Calculated properties

compound, space group, system, functional, remark, result, observed
TaGaSeCl4, "C2, #5", -1% axial strain in the [100] direction, GLLB-SC, -, calculated smallest direct gap 2.709 eV, -
h-boron nitride, "P6_3/mmc, #194", "+1.2% shear, axes [11-20] and [0001]", QSGW, "doubtful: the step to a band edge, which was taken from another method's bands, may not hold here", calculated smallest direct gap 7.355 eV, "BN (hexagonal (layered), P63/mmc): smallest direct gap = 6.42 eV (film, 300 K, photocurrent excitation spectroscopy)"
ferroelectric orthorhombic hafnium(IV) oxide, -, -, r2SCAN0, -, calculated smallest direct gap 7.385 eV, HfO2 (phase not stated): smallest direct gap = 5.9 eV
Ba2AlTaO6 (barium aluminum tantalate), "Fm-3m, #225", +1% axial strain in the [001] direction, DFT-LDA, -, calculated smallest direct gap 3.417 eV, -
SrCaZrPbO6, "R3, #146", -, GW (G0W0 from PBEsol), -, calculated smallest direct gap 3.745 eV, -
Te2Se, R3m, +1.2% biaxial strain in the (0001) plane, MN15, -, calculated smallest direct gap 1.851 eV, -
SiGe, "P2_1, #4", -2% axial strain in the [100] direction, DD-r2SCANH, -, calculated smallest direct gap 1.307 eV, -
KNaO, "P4/nmm, #129", -, evGW0@PBEsol, -, calculated smallest direct gap 4.635 eV, -
Sr3Ti2ZrO9, "P-3m1, #164", "+2.4% biaxial strain in (0001), no Poisson relaxation", evGW@r2SCAN, -, calculated smallest direct gap 4.789 eV, -
Cd2Sn2P3Sb, "C2, #5", -, HSE06 hybrid DFT, -, calculated smallest direct gap 0.767 eV, -
Mg2InGa3O8, R-3m, -, HSE06 hybrid DFT, -, calculated smallest direct gap 4.451 eV, -
Mg2CdO3, "Immm, #71", -, AM05, -, calculated smallest direct gap 2.539 eV, -
NaAuO2 (sodium aurate), "Cmcm, #63", -, DFT (PBEsol), -, calculated smallest direct gap 1.539 eV, -
Cu2TlAlS3Se, "P1, #1", -, DFT (PBEsol), doubtful: the gap is so narrow that the bands may be crossed or inverted, calculated smallest direct gap 0.107 eV, -
Pb4ZnS3Se2, "I4mm, #107", -, DD-r2SCANH, -, calculated smallest direct gap 1.578 eV, -
Sr4CaS5, "I4/mmm, #139", -, HSE06 hybrid DFT, -, calculated smallest direct gap 3.495 eV; hole mass (harmonic mean over directions) 0.533 m_e; shear modulus (Hill average) 35.42 GPa; Young's modulus (Hill average) 86.83 GPa; elastic constant C11 97.40 GPa; elastic constant C12 40.22 GPa, -
ZnSc2GeN4, Pm, -, LC-ωPBE, -, calculated smallest direct gap 7.519 eV, -
Ba2NH (barium hydride nitride), "R3m, #160", -, DFT-LDA, -, calculated smallest direct gap 1.421 eV, -
YSc2InN4, P4mm, +1.5% biaxial strain in the (001) plane, PBE0, -, calculated smallest direct gap 2.198 eV, -
Sr2H4SeS3, "Cm, #8", -1% axial strain in the [001] direction, HSE06+D3(BJ), -, "calculated smallest direct gap 4.423 eV; energy relative to the unstrained cell 0.144 meV/atom; uniaxial stress, positive in tension -0.206 GPa", -
GaAlAsSb, "R3m, #160", under biaxial strain of -2% in the (0001) plane, MGGAC, -, calculated smallest direct gap 0.798 eV, -
CsNCO, "R3m, #160", -, rSCAN, -, calculated smallest direct gap 4.919 eV, -
SrGeF6 (strontium hexafluorogermanate), "Fm-3m, #225", under biaxial strain of -1.2% in the (111) plane, HSE06 hybrid DFT, -, "calculated smallest direct gap 8.703 eV; energy relative to the unstrained cell 0.657 meV/atom; mean in-plane stress, positive in tension -0.468 GPa", -
SnPtS4, "P-3m1, #164", "uniaxial [1-100] strain of +4.5%, laterally clamped", HSE06+D3(BJ), -, calculated smallest direct gap 2.065 eV, -
Cs3TaSe2Po2, "Fmm2, #42", -, HSE06 hybrid DFT, -, calculated smallest direct gap 2.359 eV, -
NaK3S2, "P-4m2, #115", -, DFT (PBEsol), -, calculated smallest direct gap 2.365 eV, -
In3AlO6, "P-6m2, #187", -, evGW0@r2SCAN, -, calculated smallest direct gap 3.324 eV, -
KLu2NbO6, "R3, #146", -, HSE03+SOC, -, calculated smallest direct gap 5.051 eV; shear modulus (Hill average) 55.78 GPa; Young's modulus (Hill average) 145.6 GPa; elastic constant C11 228.9 GPa; elastic constant C12 110.9 GPa; elastic constant C13 69.87 GPa, -
Rb3K3TeS2Se3, R3, -1.5% uniaxial strain along [1-100], DFT-LDA, -, calculated smallest direct gap 0.889 eV, -
alpha-AgGaO2, R-3m, -1% uniaxial strain along [11-20], r2SCAN meta-GGA, -, calculated smallest direct gap 2.291 eV, "unstrained AgGaO2 (β, Pna21): band gap = 2.1 eV"
rock-salt lead monotelluride, "Fm-3m, #225", +1.2% axial strain in the [111] direction, SG4, -, calculated smallest direct gap 0.603 eV, "unstrained PbTe (rocksalt, Fm-3m): smallest direct gap = 0.32 eV (300 K, direct)"
Ca4Mg2BiAsSb2, "Pm, #6", -, HLE17, -, calculated smallest direct gap 0.989 eV, -